crystal & space group & case & method & remark & result & experimental value \\
\hline
tetragonal NaAg$_2$Cl$_3$ & I4/mmm & - & r2SCAN+D4 & - & enthalpy of formation -1.2 eV atom⁻¹ & - \\
B2 WMo & Pm-3m & neutral missing molybdenum atom, supercell of 32 atoms & DFT-PBEsol & - & density of states within about 0.4 eV of the Fermi energy 0.518 states/eV per atom & - \\
tetragonal SrInP & P4/nmm & (100) surface, film thickness 10.7 Å & HSE12 & - & calculated VBM–CBM gap 0.0 eV & - \\
tetragonal Ag$_{12}$Zn$_3$Ga & P4/mmm & - & DFT (LDA) & - & density of states within about 0.4 eV of the Fermi energy 0.287 states/eV per atom & - \\
Z phase (TaCrN) & - & (100) surface, film thickness 6.0 Å & TM & - & E$_{vac}$ − E$_F$ 4.2 eV & - \\
orthorhombic Y$_2$ScN$_3$ & Cmc2$_1$ & neutral missing yttrium atom, supercell of 36 atoms & DFT-HSE06 & - & calculated largest E$_g$ near the Fermi energy 2.070 eV; calculated energy of the lowest unoccupied state relative to the highest occupied state 0.000 eV & - \\
tetragonal LiO & P4$_2$/mnm & potassium atom occupying a lithium lattice site, sublattice concentration 1/16 & DFT-HSE06 & - & calculated largest E$_g$ near the Fermi energy 5.204 eV; calculated energy of the lowest unoccupied state relative to the highest occupied state 5.204 eV & undoped LiO (P63/mmc): optical gap = 3.0 eV (powder, 295 K, UV/Vis diffuse reflectance) \\
tetragonal Ca$_2$AgAl$_7$ & P4mm & neutral carbon in an interstitial position, supercell of 40 atoms & DFT-r2SCAN & - & density of states within about 0.4 eV of the Fermi energy 0.291 states/eV per atom & - \\
Ag4CuIn & P4/mmm & - & DFT-r2SCAN & - & enthalpy of formation 0.0 eV atom⁻¹ & - \\
tetragonal TiNbNi$_2$Si$_4$ & P4mm & gallium atom occupying a silicon lattice site (site 2 of 3), sublattice concentration 1/16 & DFT-PBEsol & - & a-axis length 3.558 Å; c 8.425 Å; ⟨d$_{NN}$⟩ (dopant site, 4-fold coordination) 2.403 Å; change in average atomic volume 0.378 % & - \\
rhombohedral Sc$_4$IrCu$_2$In & R-3m & neutral missing iridium atom, supercell of 32 atoms & DFT-PBEsol & - & density of states within about 0.4 eV of the Fermi energy 0.741 states/eV per atom & - \\
hexagonal HfOsAs & P-62m & (10-10) surface, film thickness 16.9 Å & DFT-PBEsol & - & density of states within about 0.2 eV of the Fermi energy 0.514 states/eV per atom & - \\
Pd3AuTe8 & C2/m & - & r2SCAN-L & - & density of states within about 0.4 eV of the Fermi energy 0.505 states/eV per atom & - \\
tetragonal RhAl$_2$ & I4/mmm & - & PBEsol+DMFT & - & calculated VBM–CBM gap 0.0 eV & - \\
hexagonal InBi$_2$ & P6/mmm & - & r2SCAN+rVV10 & - & volume 31 A^3/atom & - \\
Co8CuIrAl10 & P2/m & - & DFT-r2SCAN & - & Cu–neighbour distance averaged over the 8 closest atoms 2.483 Å; Ir–neighbour distance averaged over the 8 closest atoms 2.518 Å & - \\
tetragonal Au$_2$CuAg$_5$ & I4/mmm & - & EAM (force field) & - & Hill shear modulus 38.62 GPa; polycrystalline Young's modulus (Hill) 105.3 GPa; maximum zone-centre vibrational frequency of the computational cell 193.7 cm-1; alloy formation enthalpy from the Pm-3m parent compounds AuCu$_3$ and AuAg$_3$ 15.56 meV per atom; VRH Poisson's ratio 0.363; speed of sound (longitudinal, polycrystalline) 3.757 km/s & - \\
RuSi4P4 & P1 & Te substituting for P (site 4 of 4), 1 in 24 & MS-PBEl & - & calculated largest E$_g$ near the Fermi energy 1.476 eV; calculated energy of the lowest unoccupied state relative to the highest occupied state 0.000 eV & undoped RuSi4P4 (P1): optical gap = 1.9 eV (at an unstated temperature, by diffuse reflectance) \\
post-perovskite NaZnF$_3$ & Cmcm & neutral missing fluorine atom (site 1 of 2), supercell of 30 atoms & PBEsol+D3(BJ) & doubtful & net μ$_{spin}$ per cell 0.928 Bohr magnetons & - \\
monoclinic Ga$_4$NP$_2$As & Cm & oxygen atom occupying a phosphorus lattice site (site 2 of 2), sublattice concentration 1/8 & TM & - & calculated energy of the lowest unoccupied state relative to the highest occupied state 0.000 eV & - \\
L12 CrPt$_3$ & - & zinc atom occupying a chromium lattice site, sublattice concentration 1/8 & DFT-PBEsol & - & density of states within about 0.4 eV of the Fermi energy 1.064 states/eV per atom; spin polarization P close to the Fermi level 56.43 %; net μ$_{spin}$ per cell 17.63 Bohr magnetons; largest local spin magnetic moment μ$_{spin}$ 2.683 Bohr magnetons & - \\
cubic CsLi$_3$Nb$_4$S$_{12}$ & Im-3 & - & SCAN & doubtful: it includes the strain energy of another functional's geometry & enthalpy of formation -1.1 eV atom⁻¹ & - \\
tetragonal Sc$_2$TiAs$_3$ & I4/mmm & (110) surface, film thickness 10.6 Å & DFT-r2SCAN & - & density of states within about 0.2 eV of the Fermi energy 0.393 states/eV per atom & - \\
cubic IrSn$_2$ & Fm-3m & antimony atom occupying a tin lattice site, sublattice concentration 1/16 & optB88-vdW & - & density of states within about 0.4 eV of the Fermi energy 0.432 states/eV per atom & - \\